First-principles data

At the DFT (LDA) level, MgCd2PAs (P3m1) shows a V/N of 20.2 Å3/atom.

At the DFT-PBEsol level, CsCl-type IrZr shows a V/N of 17.4 Å3/atom. In experiments on it, the volume is 18.26 Å³/atom (diffraction).